Simulation summary

CrTiVN3 (No. 164) by GGA-PBEsol → ΔHf -1.23 eV/atom
Zr2Ni (No. 140), under an applied pressure of 4 GPa by GGA-PBEsol → mean density of states in a window of roughly ±0.2 eV centred on EF 0.988 states/eV per atom, melting temperature 1369 K [experimental value: Zr2Ni (I4/mcm) at ambient pressure: melting point 1200 °C]
Al3AsSb2 (No. 156) by LDA → electron effective mass m* 0.11 m₀
Ba2Hf2As3Br3 (No. 187) by GGA-PBE → ΔHf -1.25 eV/atom
Na3As-type Li3P, +2% biaxial strain parallel to (0001) by CHGNet 0.3.0 (machine-learned potential) → strain energy per atom 3.240 meV atom⁻¹, average of the two in-plane principal stresses (tension taken as positive) 1.765 GPa
Ta2NbWAl12 (No. 47) by optB88-vdW (remark: doubtful: it includes the strain energy of another functional's geometry) → ΔHf -0.30 eV/atom
LiAgF2 (No. 31) by GGA-PBE → electron effective mass m* 0.73 m₀
rock-salt NbC by r²SCAN (remark: without LO-TO splitting) → maximum zone-center phonon frequency (no LO-TO splitting) 513 cm-1 [experimental value: zone-centre TO phonon 17 THz (zone-centre optical mode, TO and LO not distinguished)]
Ba3ZrSn2O9 (No. 123) by MACE-MPA-0 (machine-learned potential) (remark: without LO-TO splitting) → maximum zone-center phonon frequency (no LO-TO splitting) 657 cm-1
Sr4CoMoO8 (No. 65) by r²SCAN → maximum spin magnetic moment on a single atom 2.710 μB
MgMnTe2 (P-3m1) by LDA (remark: not the ground state; doubtful; without LO-TO splitting) → maximum zone-center phonon frequency (no LO-TO splitting) 271 cm-1
HfVO4 (P-4m2), at 3 GPa by GGA-PBE → magnetic moment 0.17 Bohr magnetons per atom
ordered Na0.5Li0.5TaO3 (No. 146) by GGA-PBEsol → density 7.213 g/cm^3, average nearest-neighbor distance 1.981 Å, cell length a 5.329 Å, average distance from the Ta site to its 6 nearest neighbors 1.982 Å
Fe2PtNi (R-3m) by r²SCAN → mean density of states in a window of roughly ±0.2 eV centred on EF 0.873 states/eV per atom, Fermi-surface average of vF 3.667 10⁵ m/s, spin polarization near the Fermi level -66.48 %, maximum spin magnetic moment on a single atom 2.991 μB
alpha-Si3N4 (P31c) by HSE06@PBE → theoretical lowest direct band-gap energy E_dir 6.162 eV [experimental value: optical gap 5.6 eV (powder, diffuse reflectance edge)]
γ′-AlPt3, at the lattice parameters of FePt3 by GGA-PBEsol → mean density of states in a window of roughly ±0.2 eV centred on EF 0.640 states/eV per atom, Fermi-surface average of vF 3.915 10⁵ m/s